Computed values

Within HSE06@PBE, monoclinic Ge$_{3}$Si$_{3}$N$_{8}$ in Pm ((001) biaxial strain, ε = +1.5%) is found to have a computed smallest direct gap of 4.801 eV.
Within DFT-PBEsol, hexagonal YN in P6$_{3}$/mmc (initially wurtzite) is found to have a computed smallest direct gap of 0.851 eV. In the lab, YN (Fm-3m) shows a smallest direct gap of 1.45 eV (powder, optical absorption edge).
YSc6InN8 in Cmmm was studied in DFT-PBE, where its computed smallest direct gap equals 0.446 eV.
orthorhombic Ta$_{2}$O$_{5}$ in Cmmm ((001) biaxial strain, ε = +1.5%) was studied in DFT-PBE, where its computed smallest direct gap equals 2.802 eV. In the lab, unstrained Ta2O5 (Amm2) shows a band gap of 4.0 eV (powder, diffuse reflectance).
orthorhombic LaAlO$_{3}$ in Imma (using the LaCoO$_{3}$ cell parameters) was studied in TPSS, where its computed smallest direct gap equals 3.852 eV. As measured, unstrained LaAlO3 (perovskite, R-3c) has a band gap of 5.6 eV.
A free-standing 2D crystal of WMoS$_{2}$Se$_{2}$ (in-plane strain: +2.25%, biaxial) was studied in HSE06@PBE, where its computed smallest direct gap equals 1.784 eV.
Within PBE0@PBE, orthorhombic ZnSiN$_{2}$ in Pna2$_{1}$ is found to have a computed smallest direct gap of 5.907 eV.
Within HSEsol, TiWO5 in Pmc21 is found to have a computed smallest direct gap of 2.005 eV.